DFT results

When Au2CdGeSe2Te2 in Fmm2 is calculated with DFT-HSE06 (remark: doubtful: it includes the strain energy of another functional's geometry), the formation energy is -0.21 eV/atom.

When HfSi5C6 in R3 (+1.5% biaxial strain in the (0001) plane) is calculated with DFT-PBEsol, the volume is 11.3 Å³/atom.

When rhombohedral Si2S3 in R-3m is calculated with rev-vdW-DF2, the lowest optical phonon at the zone centre (negative if imaginary) is 108.2 cm⁻¹.

When NaRuF6 in R-3 (-0.5% biaxial strain in the (0001) plane) is calculated with DFT-r2SCAN, the lattice constant a is 5.205 Å, the lattice constant c is 14.78 Å, the density is 3.420 g/cm³, the mean distance to the nearest neighbour is 1.919 Å, the shortest distance from Ru to its first shell of neighbours is 1.867 Å and the longest distance from Ru to its first shell of neighbours is 1.867 Å. Measurements on unstrained NaRuF6 (R-3) find a = 5.31, c = 14.77 Å (powder XRD).